DFT results

r2SCAN+rVV10 run on Rb2CuHgCl5 [Cmc21, No. 36] finished: volume per atom = 27.2 A^3/atom
r2SCAN run on PtZnGa [P4/nmm, No. 129] finished: volume per atom = 17.3 A^3/atom
r2SCAN+rVV10 run on Cs3CuCl4 [Pmn21, No. 31] finished: volume per atom = 40.4 A^3/atom
r2SCAN run on ZnIn12Bi3 [P4/mmm, No. 123] finished: volume per atom = 27.3 A^3/atom
r2SCAN run on La4Ag3Si [P4/mmm, No. 123] finished: volume per atom = 27.3 A^3/atom
r2SCAN run on Mg2MnPd6 [P42/mnm, No. 136] finished: volume per atom = 15.2 A^3/atom
r2SCAN+rVV10 run on Rb4La3PuSe8 [R-3m, No. 166] finished: volume per atom = 33.2 A^3/atom
r2SCAN+rVV10 run on La3AsNS [P21/m] finished: volume per atom = 27.4 A^3/atom
r2SCAN run on Li4CeSc3Se8 [R-3m, No. 166] finished: volume per atom = 21.9 A^3/atom
r2SCAN+U run on CuMnPu2O8 [Cmmm] finished: volume per atom = 12.0 A^3/atom
r2SCAN run on ZrH2Te [R3m, No. 160] finished: volume per atom = 14.2 A^3/atom
r2SCAN+U+rVV10 run on Tl4VCl6 [P4/mnc, No. 128] finished: volume per atom = 27.6 A^3/atom
r2SCAN+rVV10 run on Cs2CdSnTe4 [I-42m, No. 121] finished: volume per atom = 38.8 A^3/atom
r2SCAN+rVV10 run on Y7CoCl12 [R-3, No. 148] finished: volume per atom = 27.1 A^3/atom
r2SCAN run on Hf2TiRh3 [Immm] finished: volume per atom = 16.7 A^3/atom
r2SCAN run on Nb2Pt9Al [P4/mmm, No. 123] finished: volume per atom = 15.4 A^3/atom
r2SCAN+rVV10 run on C9H6N2O [P-1] finished: volume per atom = 10.6 A^3/atom
r2SCAN run on LiBaRh2As2 [P-3m1, No. 164] finished: volume per atom = 19.5 A^3/atom
r2SCAN run on La2NiRh3Sn4 [P-4m2, No. 115] finished: volume per atom = 21.6 A^3/atom
r2SCAN+rVV10 run on Cu(SO4)2 [C2/m] finished: volume per atom = 12.6 A^3/atom
r2SCAN run on Y4AsS2 [C2/m, No. 12] finished: volume per atom = 24.8 A^3/atom
r2SCAN run on RbNb4O6 [P4/mmm, No. 123] finished: volume per atom = 13.1 A^3/atom
r2SCAN run on Fr2ThO3 [C2/m] finished: volume per atom = 23.4 A^3/atom
r2SCAN+rVV10 run on C32H30Cl2N6Pd [C2] finished: volume per atom = 10.1 A^3/atom
r2SCAN run on Fe13Ga3 [Amm2, No. 38] finished: volume per atom = 12.1 A^3/atom
r2SCAN+rVV10 run on SrAu2BiSb [P21/m, No. 11] finished: volume per atom = 26.3 A^3/atom
r2SCAN run on Hf2BC [Cmcm, No. 63] finished: volume per atom = 12.8 A^3/atom
r2SCAN run on Y4Pt2Ag [R-3m, No. 166] finished: volume per atom = 24.2 A^3/atom
r2SCAN+U run on manganese tris(metaphosphate) [P-1, No. 2] finished: volume per atom = 12.5 A^3/atom [experiment: MnP3O9 (Pccn): volume = 12.66 Å³/atom (diffraction)]
r2SCAN run on ScZrZn2 [P4/mmm, No. 123] finished: volume per atom = 18.4 A^3/atom
r2SCAN+rVV10 run on GeAsP [P1, No. 1] finished: volume per atom = 24.4 A^3/atom
r2SCAN run on YNiAl4 [Pmma, No. 51] finished: volume per atom = 17.0 A^3/atom